Calculated properties

Formula & Space group & measured & Functional & Result \\
\hline
BeIn7V7O28(SO4) & P1 & - & r²SCANh & net magnetic moment μ 0.0 μB/atom \\
LiSbS2 & C2/m & - & HSE06 & calculated band gap 2.2 eV \\
CaPtAl & Pnma & volume = 19.82 Å³/atom (293 K, diffraction) & r²SCAN & atomic volume 20 Å³/atom \\
Cs$_{3}$Li$_{2}$GeAs$_{3}$ & C2/m & - & HSE06 & calculated band gap 1.5 eV \\